First-principles data

HSE06 gives CaTa2O6 in P-31m a computed band gap of 5.92 eV. As measured, CaTa2O6 (phase not stated) has a band gap of 4.0 eV.
HSE06 gives CaSnTe2 in Pm a computed band gap of 0.56 eV.
r²SCAN gives trigonal AlWSbO6 in P3, trigonal a computed band gap of 2.71 eV.
HSE06 gives hexagonal LaSeF in P6_3/mmc, hexagonal a computed band gap of 2.63 eV. Experiment gives it a band gap of 2.81 eV (powder, diffuse reflectance).
G0W0 with spin-orbit coupling gives tetragonal LiSr2SbO in P4/mmm, tetragonal a computed band gap of 1.00 eV.
r²SCAN gives K4Ge2SiTe6 in P21 a computed band gap of 1.64 eV.
r²SCAN predicts that hexagonal Ca2ZnGa3 in P6/mmm, hexagonal has a computed band gap of 0.00 eV.
HSE06 gives InNbO3 in R-3 a computed band gap of 1.26 eV.
r²SCAN gives Ca5MgTi6O18 in P3 a computed band gap of 3.39 eV.
r²SCAN+rVV10 gives tetragonal K2InGaTe4 in I-42m, tetragonal a computed band gap of 1.11 eV.
r²SCAN gives tetragonal Cu6TaVSe8 in P-4m2, tetragonal a computed band gap of 1.10 eV.
HSE06 predicts that thiogallate-type CdAl2S4 has a computed band gap of 3.94 eV. In experiments on it, the band gap is 4.2 eV (tetragonal, approximate).